* Au1 Ca2 N1 Ni1 in P4/mmm, neutral point defect V(Ca), simulation box of 30 atoms: r2SCAN meta-GGA largest shift of a host atom 0.180 Å
* As2 Co1 Rh1 in P2_1/m, (0 1 0) surface, 7.0 Å thin film: r2SCAN+rVV10 (remark: doubtful) density of states within about 0.2 eV of the Fermi level 0.619 states/eV per atom
* CsCl-type VTc, (1 1 0) surface, 10.6 Å thin film: HSE12s density of states within about 0.2 eV of the Fermi level 0.498 states/eV per atom
* SrPtCuGa2 in P4/nmm, Zn substituting for Ga (5-fold site), 6.25% Zn: r2SCAN meta-GGA density of states within about 0.4 eV of the Fermi level 0.434 states/eV per atom
* cubic perovskite BaMoO3 in Pm-3m, point defect Cs(Ba), 1 in every 8 substituted: HSE06 hybrid DFT (remark: doubtful: it includes the strain energy of another functional's geometry) substitution energy 3.10 eV
* Pb4S3Se in P21/m, (001) surface, 11.9 Å film: DFT-LDA electron affinity 3.62 eV
* In1 Pt2 U2 in P4/mbm: r2SCAN meta-GGA (remark: not the ground state) density of states within about 0.4 eV of the Fermi level 1.212 states/eV per atom, spin polarisation near the Fermi level 48.45 %, largest spin moment on one atom 2.287 μB
* Mg4 Ni1 O8 Zn3 in P3m1: r2SCAN meta-GGA (remark: doubtful: the run may have ended in a false, metastable or unconverged electronic or spin state) formation energy -2.12 eV per atom
* Bi1 O5 Rb1 Sr2 in Immm, point defect N(O) (6-fold site), 1 in every 20 substituted: r2SCAN meta-GGA substitution energy 5.06 eV
* In3 Pt2 Sr1 in Cmcm: r2SCAN meta-GGA lattice constant a 10.36 Å, lattice constant b 9.008 Å, lattice constant c 5.811 Å, density 10.07 g/cm³, mean distance to the nearest neighbour 2.839 Å, shortest distance between two atoms 2.719 Å
* Cu1 Nb1 Pt1 Rh1 in I-4m2, point defect Pd(Rh), 1 in every 8 substituted: r2SCAN meta-GGA lattice constant a 3.932 Å, lattice constant c 7.505 Å, mean distance from the doped site to its 12 nearest neighbours 2.750 Å, change in volume per atom 0.215 %
* Ag1 In2 P1 Se2 in I-4m2: HSE06 hybrid DFT theoretical smallest direct gap 0.859 eV
* Ge1 Ta1 W1 in P31m, point defect Zr(Ta), 1 in every 9 substituted: MACE-MPA-0 (machine-learned potential) substitution energy -0.88 eV
* Ga8 P5 Sb3 in R3, neutral point defect V(Ga) (next to 2 P and 2 Sb), 32-atom cell, chemical potentials of the pure elements: r2SCAN+SOC (remark: doubtful: it includes the strain energy of another functional's geometry) formation energy 2.08 eV
* Co1 Ir2 Pt1 in R3m, neutral point defect Co(Pt), 36-atom cell, chemical potentials of the pure elements: DFT (PBEsol) formation energy -0.05 eV
* Al1 Mn3 Nb2 in P6_3/mmc: PBEsol+DMFT largest lasting moment of a d shell in the paramagnet 1.223 μB, largest instantaneous moment of a d shell 2.360 μB, mass enhancement of the quasiparticles 2.372
* O16 Sn3 Ti1 Zr4 in Pmm2: HSE06 hybrid DFT density 5.814 g/cm³, mean distance to the nearest neighbour 2.049 Å, lattice constant a 3.191 Å, lattice constant b 6.781 Å, lattice constant c 13.53 Å, mean distance from Ti to its 6 nearest neighbours 2.006 Å
* Np1 Sb2 in Cmce, (1 1 0) surface, 4.3 Å thin film: PBEsol+SOC work function 4.02 eV
* M'-type LuTaO4: HSE06 hybrid DFT theoretical band gap 5.68 eV
* Al1 As1 Ga3 Sb3 in Pmm2, point defect Pb(Ga) (next to 4 Sb), 1 in every 12 substituted: PET-MAD-S 1.6+D3(BJ) (machine-learned potential) substitution energy 1.16 eV
* Cu1 Fe1 O1 in P4/nmm, two-dimensional (2D) nanosheet, 2 layers thick: DFT-LDA (remark: not the ground state) cleavage energy 1.00 J/m²
* Hf1 S3 Se1 Zr1 in C2/m, two-dimensional (2D) nanosheet, 5 layers thick: r2SCAN+D3(BJ) mean electron effective mass 0.42 electron masses
* Hf1 N2 Zr1 in P6_3/mmc, (11-20) surface, 6.3 Å thin film: r2SCAN meta-GGA mean distance to the nearest neighbour 2.119 Å, distance between the film's outermost nuclei 4.748 Å, shortest distance between two atoms 2.079 Å
* Ir3 Pt1 in R-3m, (11-20) surface, 4.1 Å thin film: HSE03 (remark: doubtful: it includes the strain energy of another functional's geometry) surface energy 2.85 J/m²
* Hg2 Mg1 S3 in Cmc2_1: HSE06 hybrid DFT theoretical smallest direct gap 1.713 eV
* Ba1 Sr1 in P6_3/mmc, point defect K(Ba), 1 in every 18 substituted: DFT (PBEsol) density of states within about 0.4 eV of the Fermi level 1.490 states/eV per atom
* Au1 B2 Pt1 in F222: DFT (PBEsol) refractive index at 589 nm 2.123, extinction coefficient at 193 nm 1.839
* Fe2 Hf3 Si4 in C2/m, (0 1 0) surface, 3.9 Å thin film: r2SCAN meta-GGA density of states within about 0.2 eV of the Fermi level 0.387 states/eV per atom, spin polarisation near the Fermi level -7.98 %, largest spin moment on one atom 2.464 μB
* Ag4 Al1 Ga1 in P321: HSE06 hybrid DFT theoretical band gap 0.00 eV
* Ag2 Cr2 Mn1 S6 in C2/m: HLE16 net magnetic moment 0.82 μB per atom
* BaRhPtIn2 in P4/nmm: HISS+SOC theoretical band gap 0.00 eV
* 2H-CuAlO2: HSE06 hybrid DFT lattice constant a 2.855 Å, lattice constant c 11.29 Å, density 5.108 g/cm³, mean distance to the nearest neighbour 1.873 Å, shortest distance between two atoms 1.861 Å [experiment: a = 2.863, c = 11.314 Å; CuAlO2 (delafossite, R-3m): density = 5.06 g/cm³]